DFT results

Q: What does PBE+D3 give for P-aurous bromide?
A: The volume is 26.3 Å³ per atom.
Experiment gives it a volume of 28.02 Å³/atom (diffraction).

Task: estimate the DFT-PBEsol result for SrZnAsF (No. 129).
Answer: volume 18.6 Å³ per atom

Task: estimate the DFT-PBE result for GeSi₂O₆ (No. 21) (-0.5% biaxial strain in the (001) plane).
Answer: energy relative to the unstrained cell 0.254 meV/atom and mean in-plane stress, positive in tension -0.546 GPa

Task: estimate the DFT (LDA) result for ordered Si₀.₅Ge₂.₅N₄ (No. 6) (remark: doubtful).
Answer: hole mass (harmonic mean over directions) 7.893 m_e

Q: What does PET-OMat-S (machine-learned potential) give for lanthanum orthotantalate (LaTaO₄) (No. 13) (+1% uniaxial strain along [001])?
A: The lowest optical phonon at the zone centre (negative if imaginary) is 97.36 cm⁻¹.

Task: estimate the DFT-PBEsol result for strontium magnesium arsenide (SrMg₂As₂) (No. 164).
Answer: formation energy -0.96 eV per atom

Task: estimate the SevenNet-0 (machine-learned potential) result for the Fe-Pt-Pd compound FePtPd₂ (No. 216).
Answer: lowest optical phonon at the zone centre (negative if imaginary) 110.5 cm⁻¹

Q: What does DFT-PBE give for AgInSTe (No. 24) (remark: doubtful: it includes the strain energy of another functional's geometry)?
A: The formation energy is -0.32 eV per atom.

Task: estimate the PBE+D3(BJ) result for Bi₅AsSe₃Te₃ (No. 156) (+1% biaxial strain in the (0001) plane).
Answer: lattice constant a 4.285 Å, lattice constant c 22.61 Å, density 8.035 g/cm³, mean distance to the nearest neighbour 2.972 Å, shortest distance from Se to its first shell of neighbours 2.771 Å and longest distance from Se to its first shell of neighbours 3.100 Å

Q: What does HSE06@PBE give for Zr3HfO8 (P4/mmm) (at 6 GPa)?
A: The computed band gap is 5.43 eV.

Task: estimate the DFT (LDA) result for GeSnO₃ (No. 38).
Answer: computed smallest direct gap 2.018 eV

Q: What does rSCAN give for Na2PtI6 (Fm-3m)?
A: The computed band gap is 0.51 eV.

Task: estimate the PET-OMAD-S+D3(BJ) (machine-learned potential) result for B₂NP (No. 35) (at 3 GPa).
Answer: volume 11.1 Å³ per atom

Q: What does DFT-PBE give for Pb2AlNbO6 (P4/mmm)?
A: The hole mass (harmonic mean over directions) is 0.482 m_e.

Q: What does DFT (LDA) give for the Mo-Fe-Al compound MoFe₂Al (No. 225)?
A: The formation energy is -0.28 eV per atom.

Q: What does DFT-PBEsol give for Hf₃GeO₈ (No. 65)?
A: The volume is 10.2 Å³ per atom.

Q: What does SevenNet-l3i5 (machine-learned potential) give for ordered Si₂.₅Ge₀.₅N₄ (No. 6)?
A: The volume is 10.9 Å³ per atom.

Task: estimate the r2SCAN+rVV10 result for ordered Si₁.₅Ge₁.₅N₄ (No. 9) (+5.4% shear strain between [001] and [010]) (remark: doubtful).
Answer: hole mass (harmonic mean over directions) 1.493 m_e

Q: What does DFT-PBEsol give for Ga₃As₂Sb (No. 156)?
A: The lattice constant a is 4.102 Å, the lattice constant c is 20.28 Å, the density is 5.403 g/cm³ and the mean distance to the nearest neighbour is 2.495 Å.

Task: estimate the DFT-PBEsol result for 2H-tantalum disulphide (No. 194).
Answer: density of states within about 0.2 eV of the Fermi level 0.743 states/eV per atom

Q: What does rev-vdW-DF2 give for germanium (Ge) (No. 194)?
A: The density of states within about 0.2 eV of the Fermi level is 0.441 states/eV per atom.

Task: estimate the DFT-PBE result for orthorhombic perovskite sodium metatantalate (No. 62) (remark: doubtful).
Answer: static dielectric constant 337.7
Experimentally, it has a static permittivity of 113.8 (polycrystal, microwave measurement at 3.52 GHz).

Q: What does DFT-PBEsol give for Li9P2N (R-3m) (-1.5% biaxial strain in the (10-10) plane) (remark: without LO-TO splitting)?
A: The highest zone-center phonon frequency is 704 cm⁻¹.

Task: estimate the DFT-PBEsol result for L12 NbRu3 (Pm-3m) (-0.8% biaxial strain in the (001) plane).
Answer: density of states within about 0.2 eV of the Fermi level 1.082 states/eV per atom, mean Fermi velocity 4.974 10⁵ m/s, energy relative to the unstrained cell 2.246 meV/atom and mean in-plane stress, positive in tension -3.132 GPa

Task: estimate the DFT-PBE result for cadmium diphosphide (CdP₂) (No. 14).
Answer: formation energy -0.14 eV per atom

Task: estimate the SevenNet-l3i5 (machine-learned potential) result for zirconium palladium platinum silicide (Zr₄PdPt₃Si₄) (No. 6).
Answer: volume 16.6 Å³ per atom

Task: estimate the DFT-PBE result for magnesium zinc hafnium oxide (MgZnHf₂O₆) (No. 146).
Answer: computed band gap 4.55 eV

Task: estimate the DFT-PBE result for lithium zinc oxide (LiZn₂O₃) (No. 15) (remark: doubtful).
Answer: density of states within about 0.4 eV of the Fermi level 0.585 states/eV per atom

Task: estimate the DFT-PBE result for bismuth indium gallium oxide (BiIn₂GaO₆) (No. 146).
Answer: elastic constant C13 79.09 GPa, elastic constant C33 168.8 GPa, elastic constant C44 46.88 GPa, Poisson's ratio (Hill average) 0.329, longitudinal speed of sound in a polycrystal 5.114 km/s and transverse speed of sound in a polycrystal 2.582 km/s

Q: What does DFT-PBEsol give for a sheet of FeNbSe4?
A: The formation energy is -0.60 eV per atom.

Q: What does LDA+SOC give for sodium auride (NaAu) (No. 227) (on the lattice of NaIn)?
A: The computed band gap is 0.00 eV.

Task: estimate the DFT (r2SCAN) result for the Au-Cu-Sn compound Au₅Cu₃Sn₈ (No. 12).
Answer: shortest distance from Cu to its first shell of neighbours 2.611 Å and longest distance from Cu to its first shell of neighbours 2.812 Å